Al7P2As3Sb2 [R3m] by DFT-r2SCAN => cell volume per atom 23.9 Å^3/atom
A15 Nb3Sb, +2.4% (110) biaxial strain by DFT-r2SCAN => theoretical density 8.788 g/cm^3, mean NN distance 2.726 Å, shortest Nb–neighbor distance in the first coordination shell 2.631 Å, distance from niobium to the furthest atom in its first coordination sphere 3.319 Å, strain perpendicular to the (110) plane -1.984 %; vs observed: unstrained Nb3Sb (β-W, Pm-3n): density 8.83 g/cm³
MgZr3 [Pmm2] by DFT-r2SCAN => cell length a 3.124 Å, unit cell dimension b 5.256 Å, lattice parameter c 5.588 Å, theoretical density 5.392 g/cm^3, mean NN distance 3.124 Å
Mg2CdZnO4 [R-3m], pressure: 15 GPa by HSE06+BSE => n_BSE(589 nm) 1.978
LaNi2Ge2 [I4/mmm] by DFT-r2SCAN => cell length a 4.184 Å, lattice parameter c 9.897 Å, theoretical density 7.696 g/cm^3, mean NN distance 2.548 Å; vs observed: a = 4.186, c = 9.904 Å (ThCr2Si2-type body-centred tetragonal, 300 K, powder XRD)
InAl4P5 [I-4m2] by EV93 => conduction-band effective mass 0.42 m_0
CaTa2O6 [C2/m] by DFT-r2SCAN (remark: doubtful) => hole eff. mass (directional harmonic avg.) 1.420 m_0
cubic perovskite CsTaO3 by DFT-PBEsol => Hill shear modulus 128.1 GPa, Young's modulus (Voigt–Reuss–Hill average) 315.1 GPa, second-order elastic constant C11 389.5 GPa, second-order elastic constant C12 97.32 GPa, second-order elastic constant C44 117.3 GPa
Fr4ZnSb2 [R-3m] by DFT-HSE06 => minimum optical phonon frequency ω_min at the Γ point (imaginary modes negative) 18.08 cm^-1
ScZrSi2Bi2 [P4mm] by DFT-PBEsol => second-order elastic constant C33 135.3 GPa, second-order elastic constant C44 74.07 GPa, Poisson's ratio (Voigt–Reuss–Hill average) 0.203, speed of sound (longitudinal, polycrystalline) 4.666 km/s, transverse elastic wave velocity in the polycrystal 2.849 km/s, elastic Debye temperature θD 338.6 K
SrCu2GeSi [I4mm] by DFT-r2SCAN => theoretical density 5.882 g/cm^3, mean NN distance 2.587 Å, cell length a 4.202 Å, lattice parameter c 10.09 Å, Cu-site bond length averaged over the 4 nearest neighbours 2.448 Å
Mg2BiAsP2 [P1] by DFT-HSE06 => cell volume per atom 24.5 Å^3/atom
Pb4CaTe5 [I4/mmm] by DFT-HSE06 => calculated bandgap energy 1.44 eV
Na2AuCoO4 [Cm], +1.5% (100) biaxial strain by DFT-r2SCAN => net magnetization 0.00 μB/atom
SrCa2LaNi [P4/mmm] by WC => density of electronic states g(E) within roughly 0.4 eV on either side of the Fermi level 0.937 states/eV per atom
Rb2ThAu2Te4 [C2/m] by DFT-r2SCAN (remark: doubtful) => static εr 11.6
MgSn [P-6m2] by rMS-RPBEl => calculated bandgap energy 0.00 eV
Ta2WMo2C5 [P3m1] by optB88-vdW (remark: doubtful: it includes the strain energy of another functional's geometry) => ΔHf -0.24 eV per atom
Ga3BNP3 [Cm] by DFT (LDA) => cell volume per atom 15.4 Å^3/atom
MgNiPdAl [I4/mmm] by DFT-r2SCAN => calculated bandgap energy 0.00 eV
TaPtAl [F-43m] by DFT-r2SCAN => theoretical density 12.18 g/cm^3, mean NN distance 2.613 Å, cell length a 6.035 Å, Al-site bond length averaged over the 4 nearest neighbours 2.613 Å
CsIBr2 [R-3m] by DFT-r2SCAN => cell volume per atom 40.8 Å^3/atom
LaPdMnGe2 [I-4m2] by r²SCAN+rVV10 => ΔHf -0.83 eV per atom
SrCu2SiAs [I4mm] by DFT-r2SCAN => ρλ along the c-axis 22.43 10⁻¹⁶ Ω m²